First-principles data

crystal  symmetry  system  theory  remark  electron affinity χ [eV]  experiment
SnGe  F-43m  (110) surface, 4.3 Å film, hydrogen-capped  PBE+D3(BJ)  -  3.35  -
ordered W0.5Mo0.5S0.5Te1.5  Pmc2_1  sheet, 1 ML  rev-vdW-DF2  doubtful  3.78  -
ordered Zr0.5Ti0.5O2  Pmc2_1  (110) face, 3.6 Å thick layer  DFT-PBE  -  3.63  -
InGa2As2Sb  P3m1  (11-20) face, 4.2 Å thick layer  DFT-PBEsol  -  3.75  -
rock-salt yttrium arsenide  Fm-3m  (001) face, 5.7 Å thick layer  DFT-r2SCAN  -  3.88  -
4H-silicon carbide  P6_3mc  (10-10) face, slab thickness 10.7 Å, H-passivated  DFT-PBEsol  -  2.52  -
hafnium oxide (HfO2)  -  (100) film, ≈9 Å thick, Hf → Sn substitution at the outermost Hf sites  DFT-PBE  -  4.93  -
MnZnS2  P3m1  (11-20) face, 5.8 Å thick layer  DFT-r2SCAN  not the ground state  3.89  -
ordered HfSe1.5S0.5  -  sheet  TPSS  -  5.07  -
WS2  P63/mmc  sheet, 1 layer  DFT (LDA)  -  3.89  WS2 (R3m): electron affinity 3.62 eV (film, 1 layer, inverse photoemission with UPS)
SnGePBr  -  sheet  DFT-PBEsol  -  4.42  -
CdPbO2  P2_1/m  (010) face, 8.0 Å thick layer  DFT-PBEsol  -  3.12  -
2H-PbI2  P-3m1  sheet, 2 layers  HSE06@PBE  -  3.60  -
MoSSe  P-3m1  sheet, 3-layer  optB88-vdW  doubtful  4.86  -
magnesium silicon phosphide (MgSiP2)  Pna2_1  (010) face, 12.1 Å thick layer  HSE06@PBE  -  3.69  -
ordered Ba0.5Sr0.5O  R-3m  (11-20) face, 7.6 Å thick layer  HSE06@PBE  -  1.07  -
cesium hexafluoroantimonate (CsSbF6)  R-3  (11-20) face, 11.3 Å thick layer  DFT-PBE  -  3.93  -
tetragonal lithium metaborate  -  (110) face, 4.5 Å thick layer  PW91  -  1.19  -
Ga3TeSe2  -  sheet  rSCAN  -  3.95  -
rock-salt CsCl  Fm-3m  (001) surface, 13.8 Å film  HSE06@PBE  -  0.86  -
stishovite (silica)  P4_2/mnm  (110) face, 5.9 Å thick layer  DFT-r2SCAN  -  3.41  SiO2 (phase not stated): electron affinity 0.9 eV
Ag2Se  P212121  (100) surface, 9.0 Å film  DFT-PBEsol  -  4.25  -
ordered Sc0.5In0.5N  -  (110) film, t_film ≈ 9 Å, surface ∥ parent {100}_cubic, outermost Sc → Al  DFT-PBE  -  4.05  -
A-type lanthanum oxide  -  (0001) face, 6.2 Å thick layer  DFT-PBE  -  1.77  La2O3 (P-3m1): electron affinity 1.9 eV
polar orthorhombic zirconia  -  (100) face, 10.6 Å thick layer  DFT-r2SCAN  -  3.23  ZrO2 (phase not stated): electron affinity 2.4 eV
rhombohedral BiAlO3  R3c  (11-20) face, 8.1 Å thick layer  DFT-PBEsol  -  2.55  -
ordered Cd0.5Hg0.5S  Pca2_1  (100) face, 10.8 Å thick layer  DFT (LDA)  -  5.04  -
Al2CS  R3m  (11-20) face, 6.9 Å thick layer  r²SCAN+D3(BJ)  -  3.56  -
Hf3Se5S  -  sheet  DFT-HSE06  -  4.77  -
M'-YTaO4  P2/c  (010) surface, 5.4 Å film  DFT-PBEsol  -  3.01  -
CdAs  Pbca  (010) face, 7.8 Å thick layer  DFT-PBEsol  -  3.94  -
ordered TiCl1.5Br1.5  Cm  sheet, 1 ML  PBE+D3(BJ)  doubtful  5.08  -